{"formula": "La2FeAlO6", "sg": "R-3, rhombohedral", "xc": "BEEF-vdW", "remark": "not the ground state", "maximum site-projected spin moment [μ_B]": 3.973}
{"formula": "Cs2ReFBr5", "sg": "I4mm", "case": "(100) surface, 3.7 Å film", "xc": "r2SCAN", "remark": "not the ground state", "maximum site-projected spin moment [μ_B]": 1.611}
{"formula": "NiSiO3", "sg": "C2/c", "case": "neutral O vacancy (site 1 of 3), 40-atom cell", "xc": "r2SCAN", "maximum site-projected spin moment [μ_B]": 1.713}
{"formula": "Ba4CeMn3O12", "sg": "R-3m", "xc": "PBEsol", "remark": "not the ground state", "maximum site-projected spin moment [μ_B]": 2.345}
{"formula": "Cu3Nb2O8", "sg": "P-1, triclinic", "xc": "r2SCAN+rVV10", "remark": "not the ground state", "maximum site-projected spin moment [μ_B]": 0.682, "experiment": "ordered moment 0.69 μB (triclinic, polar helicoidal magnetic phase, powder, for Cu, 1.6 K)"}
{"formula": "ordered AlP0.4Sb0.6", "sg": "I-4m2, tetragonal", "case": "O_P, 1/10 substitution", "xc": "r2SCANh", "remark": "doubtful: the result may have an error that comes from the set-up or the analysis", "maximum site-projected spin moment [μ_B]": 0.136}
{"formula": "MgCr2O4", "sg": "Cmcm, orthorhombic", "xc": "LDA", "remark": "not the ground state", "maximum site-projected spin moment [μ_B]": 2.993, "experiment": "MgCr2O4 (phase not stated): ordered moment 2.63 μB (for Cr, 4.2 K)"}
{"formula": "MnZnCr3AlSe8", "sg": "R3m, rhombohedral", "xc": "MS-PBEl", "maximum site-projected spin moment [μ_B]": 4.351}
{"formula": "BeLa3LuS7", "sg": "P63, hexagonal", "case": "P_S (site 1 of 3), 1/14 substitution", "xc": "SOGGA", "maximum site-projected spin moment [μ_B]": 0.244}
{"formula": "TiCrCl6", "case": "sheet", "xc": "HSEsol", "maximum site-projected spin moment [μ_B]": 2.958}
{"formula": "Na2LiTlCl6", "sg": "R3, rhombohedral", "case": "Va_Na^0 (site 1 of 2), 40-atom simulation cell", "xc": "PBEsol", "remark": "doubtful: the cell's symmetry or starting geometry may have kept it from a lower structure", "maximum site-projected spin moment [μ_B]": 0.124}
{"formula": "CuMnBiSe3 (010) surface", "sg": "P21/m, monoclinic", "case": "5.9-Å-thick slab", "xc": "r2SCAN", "remark": "not the ground state", "maximum site-projected spin moment [μ_B]": 4.037}